DFT results

DFT-HSE06 gives Pd1 Se2 Tl2 (space group Pbam) a calculated direct band gap of 0.88 eV.
r2SCAN+U predicts that NaNiRuO4 (space group P2/c) has a calculated direct band gap of 1.07 eV.
DFT-PBE gives Li3Cu5Hf2S8 (space group P-42m) a calculated direct band gap of 2.09 eV.
DFT-HSE06 predicts that bismuth dioxide (space group P2/c) has a calculated direct band gap of 1.69 eV. When BiO2 (monoclinic, C2/c) is measured, the optical gap is 2.0 eV (powder, UV-Vis diffuse reflectance).
r2SCAN0 predicts that sodium tetrachloroberyllate (space group Pnma) has a calculated direct band gap of 8.15 eV, a density of 2.02 g/cm³ and a ΔE vs. competing phases of -21 meV per atom.
r2SCAN+rVV10 predicts that Cr1 La2 O6 V1 (space group P2_1/c) has a calculated direct band gap of 0.66 eV.
DFT-PBE predicts that A-gadolinium oxide has a calculated direct band gap of 3.20 eV. In experiments on Gd2O3 (C2/m), the optical gap is 5.1 eV (roughly, at an unstated temperature, by electron energy-loss spectroscopy, on a thinned polycrystal).
DFT-HSE06 gives F6 Li5 Na1 (space group P-3m1) a calculated direct band gap of 10.02 eV, a density of 2.71 g/cm³ and a ΔE vs. competing phases of 25 meV per atom.
DFT-HSE06 gives Tl2CdF4 (space group P-3m1) a calculated direct band gap of 4.31 eV.
DFT-HSE06 predicts that Ca5 I2 Se4 (space group P-3m1) has a calculated direct band gap of 3.95 eV.
r2SCAN+U predicts that Co1 Na2 O3 (space group C2/m) has a calculated direct band gap of 1.56 eV.
DFT-HSE06 predicts that Ac2 Ra1 S4 (space group Pnma) has a calculated direct band gap of 3.08 eV, a density of 6.23 g/cm³ and a ΔE vs. competing phases of -14 meV per atom.